AgScP2S6 (P-31c): theory against experiment

Volume: calculated: GGA-PBE 25.22 Å³/atom; PET-OMAD-S+D3(BJ) (machine-learned potential) 19.15 Å³/atom; r2SCAN+D3(BJ) 21.02 Å³/atom; r²SCAN 22.43 Å³/atom; r2SCAN+rVV10 21.24 Å³/atom; PBE+D3(BJ) 20.51 Å³/atom; LDA 19.68 Å³/atom; PET-MAD-S 1.6+D3(BJ) (machine-learned potential) 21.05 Å³/atom; HSE06+D3 20.2 Å³/atom; r2SCAN+D4 21.36 Å³/atom; rev-vdW-DF2 21.02 Å³/atom | expt.: 21.28 Å³/atom (diffraction)
Lattice constant c: calculated: PBE+D3(BJ) 12.64 Å; r2SCAN+D3(BJ) 12.83 Å | expt.: 12.897 Å (diffraction)
Lattice constant a: calculated: r2SCAN+D3(BJ) 6.151 Å; PBE+D3(BJ) 6.12 Å | expt.: 6.174 Å (diffraction)